Calculated properties

We ran DFT-r2SCAN on intermetallic NbTiMo2 [Fm-3m] (remark: without LO-TO splitting) and found that its highest optical phonon frequency at Γ is 269 cm^-1.
We ran Stillinger-Weber (force field) on Cd2HgS2Se [I-4m2] and found that its bulk elastic modulus is 61 GPa.
When hcp hafnium is calculated with DFT (LDA), the electronic density of states near the Fermi level (within about 0.2 eV) is 0.808 states/eV per atom and the average vF is 3.413 10⁵ m/s.
When ordered Mg0.5Hg0.5S [P-4m2] (under biaxial strain of -1% in the (001) plane) is calculated with DFT-r2SCAN, the conduction-band effective mass is 0.18 m0.
We ran GW (G₀W₀@LDA) on tetragonal lead titanate [P4mm] (under biaxial strain of -1% in the (001) plane) and found that its calculated Eg^dir is 4.266 eV.
When Sr3SnTe4 [Pm-3m] is calculated with PBE0, the calculated electronic band gap is 1.39 eV.
When Ni3Si (trinickel silicide) [Pm-3m] ([111] axis strained uniaxially by +0.8%) is calculated with DFT-PBEsol (remark: without LO-TO splitting), the highest optical phonon frequency at Γ is 336 cm^-1.
We ran DFT-PBEsol on tetragonal calcium carbide ([110] axis strained uniaxially by +1.5%) and found that its strain energy is 1.032 meV per atom and its uniaxial normal stress (compression negative) is 1.490 GPa.
When TiSi3C4 [P-4m2] is calculated with HSEsol, the calculated Eg^dir is 2.178 eV.
We ran MACE-MPA-0 (machine-learned potential) on AlZrCSi [P4/mmm] and found that its c44 is 9.97 GPa and its ν (Hill average) is 0.358.
In the lab, unstrained ZnSe (zinc blende, F-43m) shows a highest zone-centre phonon of 205 cm⁻¹ (powder, 300 K, Raman scattering). When zinc-blende ZnSe [F-43m] (-2% biaxial strain in the (111) plane) is calculated with DFT-PBEsol (remark: without LO-TO splitting), the highest optical phonon frequency at Γ is 220 cm^-1.
When Cs3Br2Cl [P-3m1] is calculated with DFT-PBEsol, the transverse elastic wave velocity in the polycrystal is 1.460 km s⁻¹ and the Debye characteristic temperature from elastic data is 145.1 K.